Computed values

compound, space group, case, functional, remark, result, lab value
orthorhombic Ni2GaSb, Pmn2_1, +1.2% biaxial strain in the (001) plane, DFT-PBE, -, density of electronic states g(E) within roughly 0.2 eV on either side of the Fermi level 0.371 states/eV per atom; strain energy per atom 1.491 meV per atom; average in-plane stress (tensile positive) 1.520 GPa, -
MgFe2B2, I4/mmm, on the lattice of LuFe2B2, r2SCAN+rVV10, -, density of electronic states g(E) within roughly 0.2 eV on either side of the Fermi level 0.477 states/eV per atom; spin polarization near EF -33.12 %; maximum spin magnetic moment on a single atom 2.021 Bohr magnetons, -
trigonal ScGe2SbTe5, P3m1, -1% biaxial strain in the (0001) plane, DFT (LDA), -, calculated smallest valence-to-conduction band gap at the same k-point 0.459 eV, -
monoclinic TiVO4, Pc, +3% biaxial strain in the (010) plane, DFT-PBEsol, -, a-axis length 5.577 Å; b 4.411 Å; cell length c 5.561 Å; mass density 4.367 g/cc; mean NN distance 1.844 Å; min. Ti–1NN distance 1.832 Å, -
ZrNbGe2, Immm, -, DFT-PBEsol, -, volume per atom 17.5 Å³/atom, -
hexagonal Cr4AlSnC2, P-6m2, -1.2% biaxial strain in the (0001) plane, revTPSS, -, density of electronic states g(E) within roughly 0.2 eV on either side of the Fermi level 0.702 states/eV per atom; spin polarization near EF 0.92 %; maximum spin magnetic moment on a single atom 0.785 Bohr magnetons, -
monoclinic W3Ta, P2/m, on the lattice of W3Mo, revTPSS, -, density of electronic states g(E) within roughly 0.2 eV on either side of the Fermi level 0.335 states/eV per atom; mean Fermi velocity ⟨vF⟩ 7.990 10⁵ m/s, -
trigonal TiSiC2, P3m1, -, DFT-PBEsol, -, calculated bandgap energy 0.40 eV, -
rutile titanium dioxide, P4_2/mnm, -, DFT (r2SCAN), -, elastic constant C33 516.9 GPa; elastic constant C44 128.0 GPa; isotropic Poisson ratio (VRH) 0.282, "C33 = 484 GPa (single crystal, 300 K), C44 = 124.43 GPa (rutile, single crystal, 298 K), Poisson's ratio = 0.278 (rutile, single crystal, 298 K, Hill average from single-crystal constants, ultrasonic pulse)"
tetragonal Pb3ZrTi2O9, P4/mmm, -, AM05, -, me* 0.74 m₀, -
tetragonal Cs2Rb2Cl3Br, P4mm, -0.8% biaxial strain in the (100) plane, DFT-PBE, -, volume per atom 35.6 Å³/atom, -
tetragonal SrBaTi2O6, P4/mmm, -, MACE-MPA-0 (machine-learned potential), -, volume per atom 12.7 Å³/atom, -
rhombohedral B6Sb, R-3m, -, DFT (LDA), -, harmonic mean of the directional hole effective masses 0.543 m₀, -
cubic K2TlSbBr6, Fm-3m, -, HSE06@PBE, -, calculated smallest valence-to-conduction band gap at the same k-point 1.152 eV, -
orthorhombic ZrNb3O8, C222, -, DFT-PBE, doubtful: it includes the strain energy of another functional's geometry, formation energy per atom -2.67 eV atom⁻¹, -
orthorhombic CoNiSi2, Pmn2_1, -, DFT-PBE, -, a-axis length 3.159 Å; b 5.222 Å; cell length c 5.800 Å; mass density 6.032 g/cc; mean NN distance 2.278 Å; min. Co–1NN distance 2.292 Å, -
Mg2Hg3Se5, Imm2, -, DFT-PBEsol, -, mass density 6.242 g/cc; mean NN distance 2.599 Å; a-axis length 4.319 Å; b 21.49 Å; cell length c 5.992 Å; average distance from the Se site to its 4 nearest neighbors 2.625 Å, -
thortveitite-type manganese pyrophosphate, -, "+1% biaxial strain in the (100) plane, other dimensions held", AM05, -, calculated bandgap energy 1.84 eV, -
beta1-trinickel silicide, -, at 10 GPa, DFT-PBEsol, -, a-axis length 3.417 Å; mass density 8.497 g/cc; mean NN distance 2.416 Å; min. Si–1NN distance 2.416 Å; longest Si bond length in the first coordination shell 2.416 Å; volumetric strain -3.748 %, "Ni3Si (Cu3Au type, Pm-3m) at ambient pressure: a = 3.504 Å; Ni3Si (Pm-3m) at ambient pressure: density = 7.87 g/cm³"
In3BP2As2, Pmm2, -, DFT-PBEsol, -, elastic-constant Debye temperature TD 269.4 K, -
monoclinic zinc hexafluorostannate, Pm, +2% biaxial strain in the (100) plane, PBE+D3(BJ), -, volume per atom 13.7 Å³/atom, unstrained ZnSnF6 (R-3): volume = 13.55 Å³/atom (diffraction)
rhombohedral Eu2Y2Rh9Ge5, R-3m, -, PBE+U, -, net magnetic moment μ 0.77 Bohr magnetons per atom, -
rhombohedral W4Nb, R-3m, -, PET-OMAD-S (machine-learned potential), -, lowest zone-centre optic mode frequency (negative when imaginary) 153.3 cm⁻¹, -
trigonal YSc2N3, P-3m1, -, DFT-PBE, without LO-TO splitting, highest optical phonon frequency at Γ 602 cm⁻¹, -